First-principles data

When sodium niobium sulfide (NaNbS2) in P63/mmc, #194 ((10-10) in-plane biaxial strain of +1.5%) is calculated with PET-OMAD-S (machine-learned potential), the strain energy Es is 3.505 meV/atom and the average in-plane stress (tensile positive) is 2.068 GPa.

We ran r2SCAN+rVV10 on Al5NP2As2 in R3m, #160 (remark: doubtful: it includes the strain energy of another functional's geometry) and found that its formation energy is -0.61 eV atom⁻¹.

We ran rVV10 on Ge5C7 in P3m1, #156 ((0001) in-plane biaxial strain of -1%) and found that its D(E) averaged from about 0.4 eV below to about 0.4 eV above EF is 0.146 states/eV per atom, its strain energy Es is 2.872 meV/atom and its average in-plane stress (tensile positive) is -3.916 GPa.

As measured, unstrained Ta2O5 (Amm2) has a band gap of 4.0 eV (powder, diffuse reflectance). We ran PW91 on Ta2O5 in Cmmm (+1.6% uniaxial strain along [010]) and found that its calculated band gap Eg is 2.09 eV.

We ran GFN1-xTB (tight binding) on SnSiGe2 in Fmm2, #42 ((001) in-plane biaxial strain of +2%) and found that its volume per atom is 26.9 Å³ per atom.

In the lab, HfS0.4Se1.6 (alloy, CdI2-type layered hexagonal, P-3m1) shows a band gap of 1.35 eV (300 K, optical absorption). We ran DFT (r2SCAN) on Hf5S2Se8 in P3m1, #156 and found that its calculated band gap Eg is 0.58 eV.

We ran PET-MAD-S 1.6 (machine-learned potential) on zirconium titanium silicide (ZrTiSi4) in Amm2, #38 ((001) in-plane biaxial strain of +3%) and found that its volume per atom is 16.1 Å³ per atom.

When Mn2ZrTiO6 in R3 is calculated with hybrid DFT (HSE06) (remark: not the ground state), the calculated band gap Eg is 2.31 eV.

As measured, NiLaBN (P4/nmm) has a volume of 13.29 Å³/atom (diffraction). We ran CHGNet 0.3.0 (machine-learned potential) on NiLaBN in P4/nmm, #129 and found that its volume per atom is 13.0 Å³ per atom.

When scandium indium nitride (ScInN2) in C2/m, #12 is calculated with PET-MAD-S 1.6 (machine-learned potential), the lowest zone-center optical phonon frequency (negative if imaginary) is 130.7 cm⁻¹.

We ran DFT (PBEsol) on CuInOS in R3m and found that its D(E) averaged from about 0.2 eV below to about 0.2 eV above EF is 0.253 states/eV per atom and its average Fermi velocity is 3.540 10⁵ m/s.

We ran DFT (PBEsol) on hafnium zirconium nitride (Hf5ZrN6) in P2/m, #10 ((001) in-plane biaxial strain of +2%) and found that its D(E) averaged from about 0.4 eV below to about 0.4 eV above EF is 0.287 states/eV per atom, its strain energy Es is 13.76 meV/atom and its average in-plane stress (tensile positive) is 9.493 GPa.

When unstrained Fe0.5Ni0.5 (alloy, Fm-3m) is measured, the saturation moment per atom is 1.56 μB (single crystal, 300 K, disordered, volume magnetization). When the Fe-Ni compound FeNi in R-3m, #166 (same cell size and shape as FePd) is calculated with DFT-LDA, the net magnetic moment μ is 1.76 μB/atom.

When the Ni-Au-Zn compound Ni5AuZn6 in Pmmm, #47 ((100) in-plane biaxial strain of +3%) is calculated with DFT (PBEsol), the first-shell Zn bond distance (max.) is 2.982 Å and the lattice strain Δd/d0 of the (100) planes is -4.701 %.

When lithium chromium molybdenum nitride (Li12CrMoN8) in P-4m2, #115 is calculated with DFT (PBEsol), the directionally averaged hole effective mass (harmonic mean) is 1.353 mₑ.

As measured, unstrained BaGa2H2 (P-3m1) has a volume of 17.40 Å³/atom (diffraction). When BaGa2H2 in P-3m1 (+1.5% uniaxial strain along [0001]) is calculated with vdW-DF-cx, the volume per atom is 17.3 Å³ per atom.

When the W-Mo-Ag-Al compound WMoAgAl5 in P4/mmm, #123 ((100) biaxial strain, ε∥ = +3.6%, ε⊥ = 0) is calculated with optB88-vdW, the D(E) averaged from about 0.2 eV below to about 0.2 eV above EF is 0.225 states/eV per atom, the strain energy Es is 34.92 meV/atom and the average in-plane stress (tensile positive) is 9.035 GPa.

We ran DFT (PBE) on hexagonal cadmium(II) selenide (uniaxial [0001] strain of +2%) and found that its strain energy Es is 2.148 meV/atom and its tension-positive uniaxial stress is 1.154 GPa.

We ran RPBE on K2OsF5Br in I4mm and found that its D(E) averaged from about 0.2 eV below to about 0.2 eV above EF is 0.619 states/eV per atom, its degree of spin polarisation around EF is -100 % and its largest single-site spin moment (m_max) is 1.456 Bohr magnetons.

When V6GeSi in Pm-3, #200 is calculated with PET-OMat-S (machine-learned potential), the volume per atom is 13.3 Å³ per atom.

In experiments on NbC (Fm-3m), the zone-centre TO phonon is 17 THz, or 567 cm⁻¹ (zone-centre optical mode, TO and LO not distinguished). We ran DFT (PBE) on rock-salt niobium(IV) carbide in Fm-3m, #225 (remark: without LO-TO splitting) and found that its maximum zone-center phonon frequency (no LO-TO splitting) is 517 cm⁻¹.

Experiment gives Ni (bcc, Im-3m) a saturation moment per atom of 0.52 μB (film under 3.5 nm thick on GaAs(001)). We ran DFT (PBE) on bcc nickel and found that its net magnetic moment μ is 0.55 μB/atom.

We ran DFT (PBEsol) on the Mn-Fe-Pt-Ni compound Mn2Fe2PtNi5 in P4mm, #99 (uniaxial [001] strain of -1%) and found that its net magnetic moment μ is 1.61 μB/atom.

We ran SevenNet-0 (machine-learned potential) on Nb2Se3Te in P-3m1 (P-3m1 order with 5% unlike pairs) (remark: doubtful: it includes the strain energy of another functional's geometry) and found that its formation energy is -0.73 eV atom⁻¹.